S3 Sb4 Te3 (R3m) | DFT (r2SCAN) | calculated band gap 0.24 eV
Ba2 O9 Sr1 Ti3 (P4mm), +2.4% biaxial strain in the (001) plane, other dimensions held | DFT (PBEsol) | hole mass (harmonic mean over directions) 1.256 m_e
MgZnO2 (P3m1), +1.5% biaxial strain in the (0001) plane, other dimensions held | DFT (LDA) | static dielectric constant 7.7
RuNi2Ge (Fm-3m) | MS2 | density of states within about 0.2 eV of the Fermi level 0.947 states/eV per atom | mean Fermi velocity 2.173 10⁵ m/s
Ge2Si (I-4m2), +2% biaxial strain in the (110) plane | DFT (r2SCAN) | calculated band gap 0.43 eV
ScGa2AlO6 (R3), +4.5% shear strain between [0001] and [11-20] | DFT (PBE) | mean distance to the nearest neighbour 1.937 Å | shortest distance from Sc to its first shell of neighbours 2.028 Å | longest distance from Sc to its first shell of neighbours 2.235 Å
SnGeO4 (Cmmm), +3% uniaxial strain along [001] | rigid-ion Morse (force field) | lowest optical phonon at the zone centre (negative if imaginary) 115.2 cm⁻¹
Ag1 Au1 Cu4 Sn4 (Pm) | DFT (r2SCAN) | density of states within about 0.2 eV of the Fermi level 0.331 states/eV per atom
Al1 Ga1 In4 Se3 Te3, atomically thin sheet, -1.5% biaxial strain in its plane | HSE06@PBE (remark: doubtful) | ionization potential 5.93 eV
CoCd8In3 (P63mc) | DFT (PBE) | net magnetic moment 0.01 μB per atom
YScAlN3 (P3m1) | GW (G0W0 from PBE) | calculated smallest direct gap 2.292 eV
TaSe2 (P63/mmc), on the lattice of TaS2 | PBE+D3(BJ) | mean distance to the nearest neighbour 2.553 Å | mean distance from the Se site to its 3 nearest neighbours 2.553 Å
rock-salt NaBr (Fm-3m), +3% uniaxial strain along [001], other dimensions held | PBE0@PBE | calculated band gap 5.86 eV [measured: unstrained NaBr (Fm-3m): band gap = 7.1 eV]
NbN (Fm-3m), at 1.5 GPa | DFT (PBE) | density of states within about 0.2 eV of the Fermi level 0.494 states/eV per atom | mean Fermi velocity 8.226 10⁵ m/s
Be1 Cd4 O8 Zn3 (Pm) | MACE-MPA-0+D3(BJ) (machine-learned potential) | lowest optical phonon at the zone centre (negative if imaginary) -206.5 cm⁻¹
C6 Ge1 Si5 (P3m1), on the lattice of SnSi5C6 | DFT (PBE) | mean electron effective mass 0.44 electron masses